DFT (PBEsol) run on TaVSe₅ [I4mm, No. 107], at 3 GPa finished: unit cell dimension a = 6.577 Å, cell length c = 10.94 Å, mass per unit volume = 4.399 g/cm^3, average distance from each atom to its closest neighbor = 2.291 Å, smallest first-neighbour distance of tantalum = 2.318 Å, maximum distance from Ta to its first-shell neighbors = 2.424 Å
DFT (PBEsol) run on ScBiFe₂O₆ [R3, No. 146], +1.5% biaxial strain in the (0001) plane finished: unit cell dimension a = 5.362 Å, cell length c = 13.38 Å, mass per unit volume = 6.901 g/cm^3, average distance from each atom to its closest neighbor = 2.000 Å, smallest first-neighbour distance of bismuth = 2.322 Å, maximum distance from Bi to its first-shell neighbors = 2.422 Å
DFT (PBE) run on YPd₂Si₂ [I4/mmm, No. 139] finished: unit cell dimension a = 4.149 Å, cell length c = 9.995 Å, mass per unit volume = 6.908 g/cm^3, average distance from each atom to its closest neighbor = 2.550 Å [experiment: a = 4.128, c = 9.857 Å (powder, X-ray diffraction)]
DFT (r2SCAN) run on Ta₃Nb₅N₈ [P3m1, No. 156] finished: unit cell dimension a = 2.948 Å, cell length c = 23.05 Å, mass per unit volume = 10.71 g/cm^3, average distance from each atom to its closest neighbor = 2.227 Å
DFT (PBEsol) run on TiWN₂ [R3̄m, No. 166], at 6 GPa finished: unit cell dimension a = 2.961 Å, cell length c = 14.94 Å, mass per unit volume = 11.41 g/cm^3, average distance from each atom to its closest neighbor = 2.098 Å, smallest first-neighbour distance of titanium = 2.080 Å, maximum distance from Ti to its first-shell neighbors = 2.080 Å
DFT (PBE) run on AuCuIn₈ [C222, No. 21] finished: unit cell dimension a = 6.463 Å, unit-cell edge length b = 11.92 Å, cell length c = 6.471 Å, mass per unit volume = 7.856 g/cm^3, average distance from each atom to its closest neighbor = 2.795 Å
DFT (PBEsol) run on FeCoSi4 [R-3m] finished: unit cell dimension a = 3.780 Å, cell length c = 18.49 Å, mass per unit volume = 4.945 g/cm^3, average distance from each atom to its closest neighbor = 2.312 Å, smallest first-neighbour distance of iron = 2.314 Å, maximum distance from Fe to its first-shell neighbors = 2.318 Å
DFT (r2SCAN) run on Sn₅SiC₆ [P31m, No. 157] finished: unit cell dimension a = 6.030 Å, cell length c = 5.699 Å, mass per unit volume = 6.418 g/cm^3, average distance from each atom to its closest neighbor = 2.053 Å
DFT (PBEsol) run on Nb₅Al₂C₃ [R3̄m, No. 166] finished: unit cell dimension a = 3.093 Å, cell length c = 49.37 Å, mass per unit volume = 6.753 g/cm^3, average distance from each atom to its closest neighbor = 2.308 Å, smallest first-neighbour distance of carbon = 2.162 Å, maximum distance from C to its first-shell neighbors = 2.219 Å
DFT (PBEsol) run on Sc₂GaAl₃N₆ [Cm, No. 8] finished: unit cell dimension a = 13.21 Å, unit-cell edge length b = 2.996 Å, cell length c = 5.947 Å, mass per unit volume = 4.712 g/cm^3, average distance from each atom to its closest neighbor = 2.061 Å, interaxial angle β in the conventional cell = 103.5 degrees
PBE+D3(BJ) run on Bi₂Se₃ [Pnma, No. 62] finished: unit cell dimension a = 11.66 Å, unit-cell edge length b = 4.120 Å, cell length c = 11.43 Å, mass per unit volume = 7.924 g/cm^3, average distance from each atom to its closest neighbor = 2.813 Å, smallest first-neighbour distance of bismuth = 2.763 Å [experiment: a = 11.83, b = 4.09, c = 11.62 Å (diffraction, on the paper's own axes); Bi2Se3 (trigonal, R-3m): density 7.4 g/cm³]
r²SCAN+D3(BJ) run on NbW₂MoS₈ [P3m1, No. 156], -1% biaxial strain in the (0001) plane finished: unit cell dimension a = 3.176 Å, cell length c = 24.65 Å, mass per unit volume = 6.269 g/cm^3, average distance from each atom to its closest neighbor = 2.412 Å, smallest first-neighbour distance of tungsten = 2.406 Å, maximum distance from W to its first-shell neighbors = 2.406 Å
DFT (PBE) run on Mo₄Mn₆Fe₇C₅ [Cm, No. 8] finished: unit cell dimension a = 10.82 Å, unit-cell edge length b = 7.513 Å, cell length c = 6.525 Å, interaxial angle β in the conventional cell = 120.4 degrees
DFT (PBE) run on MgGeN2 [R3m] finished: unit cell dimension a = 3.234 Å, cell length c = 16.30 Å, mass per unit volume = 4.215 g/cm^3, average distance from each atom to its closest neighbor = 1.892 Å [experiment: MgGeN2 (Pna21): density 4.41 g/cm³ (X-ray density, X-ray powder diffraction)]
DFT (PBEsol) run on Ni₃Al₄ [C2/m, No. 12], -0.8% uniaxial strain along [100] finished: unit cell dimension a = 11.15 Å, unit-cell edge length b = 3.847 Å, cell length c = 4.794 Å, mass per unit volume = 4.818 g/cm^3, average distance from each atom to its closest neighbor = 2.392 Å, smallest first-neighbour distance of nickel = 2.368 Å
DFT (r2SCAN) run on GeSi₃O₈ [P3, No. 143], at 1.5 GPa finished: unit cell dimension a = 4.972 Å, cell length c = 8.712 Å, mass per unit volume = 2.536 g/cm^3, average distance from each atom to its closest neighbor = 1.615 Å